{"compound": "monoclinic LiAgP2", "space_group": "C2/m, #12", "method": "HSE06", "calculated band gap [eV]": 0.62}
{"compound": "orthorhombic BaTl2Te4", "space_group": "Cccm, #66", "method": "r²SCAN", "calculated band gap [eV]": 0.28}
{"compound": "orthorhombic TiTaWAl", "space_group": "Pmmm, #47", "method": "r²SCAN", "calculated band gap [eV]": 0.00}
{"compound": "triclinic ZnScGaSe3Te", "space_group": "P1, #1", "system": "in the ZnAlGaSe3Te lattice", "method": "PBEsol+U", "calculated band gap [eV]": 1.19}
{"compound": "trigonal Ta4NbWC3", "space_group": "P3m1, #156", "method": "HSE06", "calculated band gap [eV]": 0.00}
{"compound": "orthorhombic InGa3As4", "space_group": "Pmm2, #25", "system": "biaxially strained by +0.5% in the (010) plane", "method": "HSE06", "calculated band gap [eV]": 0.86, "experiment": "In0.25Ga0.75As (alloy, F-43m): band gap = 1.18 eV (film, strained on GaAs, optical measurement)"}
{"compound": "MgAl2O4 spinel", "space_group": "Fd-3m", "system": "-2.4% biaxial strain in the (111) plane", "method": "HSE06", "calculated band gap [eV]": 7.45}
{"compound": "cubic Mg3CdTe4", "space_group": "P-43m, #215", "system": "under 1 GPa pressure", "method": "HSE06", "calculated band gap [eV]": 2.80, "experiment": "Mg3CdTe4 (alloy, F-43m): band gap = 2.8 eV (film)"}
{"compound": "cubic Cs2LiAlCl6", "space_group": "Fm-3m, #225", "method": "TASK", "calculated band gap [eV]": 6.38}
{"compound": "tetragonal MnRuAl", "space_group": "P4/nmm, #129", "method": "PBEsol", "calculated band gap [eV]": 0.00}
{"compound": "rhombohedral Lu2Al2GaN5", "space_group": "R-3m, #166", "system": "-3.6% uniaxial deformation along [1-100], cell otherwise fixed", "method": "PBE0", "calculated band gap [eV]": 2.63}
{"compound": "SnO2", "space_group": "Pnma", "method": "LDA", "calculated band gap [eV]": 1.17, "experiment": "SnO2 (rutile, P42/mnm): band gap = 3.59 eV"}
{"compound": "monoclinic K3YLu2Te6", "space_group": "C2/m, #12", "method": "HSE06", "calculated band gap [eV]": 2.06}
{"compound": "rhombohedral In2AsSb", "space_group": "R-3m, #166", "method": "r²SCAN", "calculated band gap [eV]": 0.00, "experiment": "InAs0.50Sb0.50 (alloy, zinc blende, F-43m): band gap = 0.11 eV (film, 5 K, magneto-infrared transmission)"}
{"compound": "BaCaCu2P2", "space_group": "P-3m1", "method": "r2SCAN-L", "calculated band gap [eV]": 0.00}
{"compound": "trigonal Cd2STe", "space_group": "P3m1, #156", "method": "PBE0", "calculated band gap [eV]": 1.57}
{"compound": "triclinic InPSSe3", "space_group": "P1, #1", "method": "r2SCANh", "calculated band gap [eV]": 2.69}
{"compound": "orthorhombic MgHg2S3", "space_group": "Cmc2_1, #36", "method": "ωB97X", "calculated band gap [eV]": 6.21}
{"compound": "alpha-Ta2C", "space_group": "P-3m1, #164", "system": "+1.6% biaxial strain parallel to (11-20), zero out-of-plane strain", "method": "PBEsol", "calculated band gap [eV]": 0.00, "experiment": "unstrained Ta2C (P-3m1): band gap = 0 eV (a metal, no gap)"}
{"compound": "monoclinic Mg4Se3Te", "space_group": "Cm, #8", "system": "+1% uniaxial deformation along [010], cell otherwise fixed", "method": "LDA", "calculated band gap [eV]": 2.03}
{"compound": "tetragonal ZrNbSn", "space_group": "I4/mmm, #139", "system": "biaxially strained by +1% in the (110) plane", "method": "MS0", "calculated band gap [eV]": 0.00}
{"compound": "cubic Y3BiO", "space_group": "Pm-3m, #221", "method": "HSE06", "calculated band gap [eV]": 0.00}
{"compound": "orthorhombic SeO2", "space_group": "P2_12_12_1, #19", "method": "HSE06", "calculated band gap [eV]": 4.80}
{"compound": "monoclinic Au2H2SeS", "space_group": "Cm, #8", "method": "HSE06+D3(BJ)", "calculated band gap [eV]": 2.53}
{"compound": "rhombohedral Mg2Cd5S7", "space_group": "R3m, #160", "method": "HSE06", "calculated band gap [eV]": 2.49}
{"compound": "hexagonal Rb2CdZnP2", "space_group": "P-6m2, #187", "method": "WC", "remark": "doubtful: the gap is so narrow that the bands may be crossed or inverted", "calculated band gap [eV]": 0.05}
{"compound": "NbBSe", "space_group": "R-3m", "system": "+1.5% uniaxial strain along [1-100], other dimensions held", "method": "r2SCAN+rVV10", "calculated band gap [eV]": 0.00}
{"compound": "monoclinic AuPdIn2", "space_group": "Pm, #6", "method": "HSEsol", "calculated band gap [eV]": 0.00}
{"compound": "rhombohedral InB3Sb4", "space_group": "R3m, #160", "system": "under 10 GPa pressure", "method": "HSE06", "calculated band gap [eV]": 0.00}
{"compound": "ZnTlAlS3Te", "space_group": "P1", "method": "DD-r2SCANH", "calculated band gap [eV]": 2.02}
{"compound": "Zr6N2O", "space_group": "P-31m", "method": "HSE06", "calculated band gap [eV]": 0.00}
{"compound": "Hf2PtSe3STe2", "space_group": "Cm", "method": "HSE06+D3(BJ)", "calculated band gap [eV]": 0.72}